Simulation summary

compound  space group  case  functional  remark  result  experiment
PbHfO3  R-3c  -  TASK  -  theoretical band gap 4.20 eV  PbHfO3 (perovskite, Pbam): band gap 3.4 eV (optical measurement)
KIrF6  R-3m  (11-20) surface, 3.8 Å film  HISS  -  IP 9.29 eV  -
Ca1 Cu4 Zn2(101) surface  I4/mmm, tetragonal  7.8 Å film  r2SCAN+D4  -  workfunction 4.41 eV  -
ordered Hf0.5Zr0.5Se1.5Te0.5  P-3m1, trigonal  As-on-Se substitution (As_Se) (site 1 of 3), 1 in 18  rVV10  -  density of states N(E) averaged over approximately EF ± 0.4 eV 0.246 states/eV per atom  -
Hf2NbVN4  Cm  -  SevenNet-l3i5 (machine-learned potential)  -  formation energy -1.38 eV/atom  -
Zn2VO4  Fd-3m  -  PBEsol  -  atomic volume 10.5 Å^3/atom  -
NaCl-type neptunium monosulfide  -  -  HSE06  -  theoretical band gap 0.00 eV  -
Ga2SeS  -  I substituting for Se in a sheet, 1 in 8  HSE06  -  a-axis length 3.708 Å; unit cell dimension b 6.434 Å; vertical distance between the top and bottom atoms 5.040 Å; average nearest-neighbor distance at the 3-coordinate dopant site 2.946 Å; ΔA_atom/A_atom 1.424 %  -
La4Y2O9  Cm  neutral La vacancy (site 1 of 4), 30-atom cell  DD-RSH-CAM  -  theoretical HOMO-LUMO energy gap ΔEHL 3.872 eV; total spin moment per cell 3 μB; largest atomic spin magnetic moment 0.862 μB  -
2H-niobium disulfide  -  Se-on-S substitution (Se_S), 1 in 16  MS-B86bl  doubtful: the cells may differ in a second way, such as a distortion that only some of them made, so their differences needn't come from the stated change  density of states N(E) averaged over approximately EF ± 0.4 eV 0.636 states/eV per atom  -
N1 Ta1 V2(010) surface  C2/m, monoclinic  8.7 Å film  PBEsol+DMFT  -  maximum PM-phase persistent d-shell moment 0.271 μB; instantaneous d-shell moment (maximum over sites) 1.866 μB; m*/m_band 1.242  -
Bi1 Co1 La3  R-3m, rhombohedral  Si-on-Bi substitution (Si_Bi), 1 in 7  LDA  doubtful: it includes the strain energy of another functional's geometry  energy of substitution 1.61 eV  -
scandium(III) sulfide  R-3, rhombohedral  neutral Sc self-interstitial (Sc_i), 30-atom cell  HSE06  -  theoretical largest energy gap near the Fermi level 1.684 eV; theoretical HOMO-LUMO energy gap ΔEHL 0.000 eV  undoped Sc2S3 (Fddd): band gap 2.8 eV
Cu2ZnSnS4  I-42m  Hf substituting for Sn, 1 in 4  r2SCAN+SOC  doubtful: it includes the strain energy of another functional's geometry  energy of substitution -3.00 eV  -
MgIn3Sn2  Cmmm  (010) surface, 14.3 Å film  r2SCAN  doubtful  density of states N(E) averaged over approximately EF ± 0.2 eV 0.479 states/eV per atom  -
Ga2 Hf5 Sb1  Fmmm, orthorhombic  -  r2SCAN  -  density of states N(E) averaged over approximately EF ± 0.4 eV 0.916 states/eV per atom  -